DFT results

Compound & Space group & Method & Result & experiment \\
\hline
BaGa(BO₃)F₂ & P6₃/m & r²SCAN & maximum zone-center phonon frequency without the nonanalytic correction 1286 cm-1; wavenumber of the most intense Raman band in the 120–400 cm⁻¹ region 167 cm-1; differential Raman cross-section per unit volume of the most intense peak between 120 and 400 cm⁻¹ 20.1 10⁻⁹ per cm and steradian; area of the most intense Raman band in the 120–400 cm⁻¹ range as a percentage of the full-spectrum area 16 %; Raman efficiency summed over all non-longitudinal modes between 120 and 400 cm⁻¹ 41.0 10⁻⁹ per cm and steradian & - \\
Rb₂Pt(CN)₄ & Imma & r²SCAN & maximum zone-center phonon frequency without the nonanalytic correction 2220 cm-1; differential Raman cross-section per unit volume of the most intense peak between 700 and 1400 cm⁻¹ 0.0 10⁻⁹ per cm and steradian; Raman efficiency summed over all non-longitudinal modes between 700 and 1400 cm⁻¹ 0.0 10⁻⁹ per cm and steradian & - \\
calcium arsenide (CaAs₃) & P1̄ & r²SCAN & maximum zone-center phonon frequency without the nonanalytic correction 258 cm-1; lowest optical phonon frequency 43 cm-1; frequency of Ca vibrating in phase with its periodic images 154.9 cm-1 & - \\
YGa6 & P4/nbm & r²SCAN & maximum zone-center phonon frequency without the nonanalytic correction 263 cm-1; lowest optical phonon frequency -20 cm-1 & - \\
Ba3(BO3)As & P63/mmc & r²SCAN & maximum zone-center phonon frequency without the nonanalytic correction 1200 cm-1; wavenumber of the most intense Raman band in the 120–400 cm⁻¹ region 128 cm-1; differential Raman cross-section per unit volume of the most intense peak between 120 and 400 cm⁻¹ 353.8 10⁻⁹ per cm and steradian; area of the most intense Raman band in the 120–400 cm⁻¹ range as a percentage of the full-spectrum area 79 %; Raman efficiency summed over all non-longitudinal modes between 120 and 400 cm⁻¹ 359.9 10⁻⁹ per cm and steradian & - \\
NaAg₄Ga₂ intermetallic & P4₂/mnm & r²SCAN & maximum zone-center phonon frequency without the nonanalytic correction 188 cm-1; lowest optical phonon frequency 54 cm-1; frequency of Na vibrating in phase with its periodic images 129.5 cm-1 & - \\
ErNbO4 & C2/c & r²SCAN & maximum zone-center phonon frequency without the nonanalytic correction 814 cm-1; wavenumber of the most intense Raman band in the 700–1400 cm⁻¹ region 814 cm-1; differential Raman cross-section per unit volume of the most intense peak between 700 and 1400 cm⁻¹ 401.5 10⁻⁹ per cm and steradian; area of the most intense Raman band in the 700–1400 cm⁻¹ range as a percentage of the full-spectrum area 31 %; Raman efficiency summed over all non-longitudinal modes between 700 and 1400 cm⁻¹ 417.6 10⁻⁹ per cm and steradian & - \\
monoclinic HfO₂ & P2₁/c & r²SCAN & maximum zone-center phonon frequency without the nonanalytic correction 770 cm-1; differential Raman cross-section per unit volume of the most intense peak between 120 and 400 cm⁻¹ 38.2 10⁻⁹ per cm and steradian; area of the most intense Raman band in the 120–400 cm⁻¹ range as a percentage of the full-spectrum area 8 %; Raman efficiency summed over all non-longitudinal modes between 120 and 400 cm⁻¹ 203.5 10⁻⁹ per cm and steradian & highest zone-centre phonon = 773 cm⁻¹ (Raman scattering) \\
cristobalite-type BAsO₄ & I4̄ & r²SCAN & maximum zone-center phonon frequency without the nonanalytic correction 975 cm-1; wavenumber of the most intense Raman band in the 120–400 cm⁻¹ region 218 cm-1; differential Raman cross-section per unit volume of the most intense peak between 120 and 400 cm⁻¹ 36.1 10⁻⁹ per cm and steradian; area of the most intense Raman band in the 120–400 cm⁻¹ range as a percentage of the full-spectrum area 7 %; Raman efficiency summed over all non-longitudinal modes between 120 and 400 cm⁻¹ 50.2 10⁻⁹ per cm and steradian & - \\
magnesium tantalum boride (MgTaB₄) & P6/mmm & r²SCAN & maximum zone-center phonon frequency without the nonanalytic correction 878 cm-1; lowest optical phonon frequency 191 cm-1; RMS phonon frequency 523 cm-1 & - \\
downeyite (SeO₂) & - & r2SCAN+rVV10 & maximum zone-center phonon frequency without the nonanalytic correction 937 cm-1; wavenumber of the most intense Raman band in the 120–400 cm⁻¹ region 248 cm-1; differential Raman cross-section per unit volume of the most intense peak between 120 and 400 cm⁻¹ 526.8 10⁻⁹ per cm and steradian; area of the most intense Raman band in the 120–400 cm⁻¹ range as a percentage of the full-spectrum area 17 %; Raman efficiency summed over all non-longitudinal modes between 120 and 400 cm⁻¹ 1275.2 10⁻⁹ per cm and steradian & - \\
KLi3PbO4 & P-1 & r²SCAN & maximum zone-center phonon frequency without the nonanalytic correction 604 cm-1; differential Raman cross-section per unit volume of the most intense peak between 700 and 1400 cm⁻¹ 0.0 10⁻⁹ per cm and steradian; Raman efficiency summed over all non-longitudinal modes between 700 and 1400 cm⁻¹ 0.0 10⁻⁹ per cm and steradian & - \\
Cu5O2(AsO4)2 & P-1 & r2SCAN+U & maximum zone-center phonon frequency without the nonanalytic correction 836 cm-1; fraction of the total IR intensity in the strongest line 15 %; band strength A of the most intense infrared absorption 1390 km/mol per formula unit; volume-normalized sum of all IR mode intensities 47.97 km/mol per Å³ & - \\
nickel hafnium fluoride (NiHfF₆) & R3̄ & r2SCAN+U & maximum zone-center phonon frequency without the nonanalytic correction 655 cm-1; fraction of the total IR intensity in the strongest line 46 %; band strength A of the most intense infrared absorption 1127 km/mol per formula unit; volume-normalized sum of all IR mode intensities 21.48 km/mol per Å³; wavenumber of the most intense infrared absorption band 499 cm-1 & - \\
SrPd3As2 & C2/m & r²SCAN & maximum zone-center phonon frequency without the nonanalytic correction 245 cm-1; lowest optical phonon frequency 60 cm-1; frequency of Sr vibrating in phase with its periodic images 120.1 cm-1 & - \\
γ-SrRh₂As₂ & - & r²SCAN & maximum zone-center phonon frequency without the nonanalytic correction 242 cm-1; lowest optical phonon frequency 94 cm-1; frequency of Sr vibrating in phase with its periodic images 90.1 cm-1 & - \\